According to r2SCAN+U+rVV10, PbCuMn2Cl8 (space group Cmmm) has an electron effective mass of 2.50 m_e.

At the DFT-r2SCAN level, Na3YCr2S6 (space group C2/m) shows an electron effective mass of 6.20 m_e.

When CdSe (F-43m) is measured, the electron mass is 0.119 m_e (film, doped, 10.5 nm, 4.2 K, cyclotron resonance). At the r2SCAN+rVV10 level, zinc-blende CdSe (space group F-43m) shows an electron effective mass of 0.10 m_e.

According to r2SCAN+rVV10, RbLi₂PSe₄ (space group No. 121) has an electron effective mass of 0.57 m_e.